[PBEsol+D3(BJ)] SrCaTe2 (P4/mmm, No. 123): cell volume per atom = 33 Å³ per atom
[PET-OMAD-S (machine-learned potential)] Pd5PtGe3 (Amm2, No. 38): cell volume per atom = 15 Å³ per atom
[r²SCAN] rocksalt indium phosphide (Fm-3m, No. 225): cell volume per atom = 21 Å³ per atom; vs expt.: InP (F-43m): volume 25.41 Å³/atom (diffraction)
[r²SCAN] lanthanum yttrium oxide (C2/m, No. 12): cell volume per atom = 15 Å³ per atom